Simulation summary

formula & space group & system & theory & remark & result & experimental value \\
\hline
SnS2 & R-3m & -1.6% biaxial strain in the (0001) plane & HSE06+D3(BJ) & - & calculated band gap 2.29 eV & unstrained SnS2 (hexagonal, P-3m1): band gap = 2.3 eV \\
tetragonal Hf3RuIn2 & P4/mmm, tetragonal & - & vdW-DF2 & - & density of states within about 0.2 eV of the Fermi level 0.796 states/eV per atom & - \\
chalcopyrite magnesium silicon phosphide & - & - & r²SCAN & - & shear modulus (Hill average) 38.43 GPa; Young's modulus (Hill average) 99.38 GPa; elastic constant C11 130.7 GPa; elastic constant C12 54.85 GPa; elastic constant C13 66.89 GPa & - \\
hexagonal boron tribromide (BBr3) & P6_3/m, hexagonal & at 1 GPa & DD-PBE0 & - & calculated smallest direct gap 6.703 eV & - \\
AuZn3 & Pm-3m & - & PET-OMat-S (machine-learned potential) & - & volume 15.5 Å³/atom & AuZn3 (Pm-3n): volume = 15.43 Å³/atom (diffraction) \\
Ruddlesden-Popper Ba2ZrO4 & I4/mmm, tetragonal & at 9 GPa & GGA-PBEsol & without LO-TO splitting & highest zone-center phonon frequency 597 cm-1 & - \\
monoclinic Ta6Zn2GaAl3 & C2, monoclinic & - & GGA-PBEsol & - & volume 16.1 Å³/atom & - \\
tetragonal CaZn2In & P4/mmm, tetragonal & on the lattice of CaAu2In & r²SCAN & - & mean distance to the nearest neighbour 3.048 Å; mean distance from the Zn site to its 12 nearest neighbours 3.152 Å & - \\
tetragonal VRe2 & I4/mmm, tetragonal & - & PET-OMat-S (machine-learned potential) & without LO-TO splitting & highest zone-center phonon frequency 268 cm-1 & - \\
trigonal CaNi2InZn2 & P-3m1, trigonal & on the lattice of CaNi2AgZn2 & HSE & without LO-TO splitting & highest zone-center phonon frequency 219 cm-1 & - \\
tetragonal Li2ScGaTe4 & I-4, tetragonal & - & LDA & - & hole mass (harmonic mean over directions) 0.905 m_e & - \\
Y2IrSi & Amm2 & -1% uniaxial strain along [001] & GGA-PBEsol & - & lowest optical phonon at the zone centre (negative if imaginary) 91.29 cm⁻¹ & - \\
tetragonal LaFeIrSi2 & I-4m2, tetragonal & - & GGA-PBEsol & - & lowest optical phonon at the zone centre (negative if imaginary) 128.4 cm⁻¹ & - \\
hexagonal Mg4Pt2GaSi & P-6m2, hexagonal & - & PET-OMAD-S (machine-learned potential) & - & bulk modulus 95 GPa & - \\
tetragonal TiNb2Sn & P4_2/mmc, tetragonal & - & r²SCAN+D3(BJ)-ATM+SOC & - & formation energy -0.26 eV/atom & - \\
orthorhombic Ti2PtPd & Cmmm, orthorhombic & - & optB88-vdW & doubtful: it includes the strain energy of another functional's geometry & formation energy -0.75 eV/atom & - \\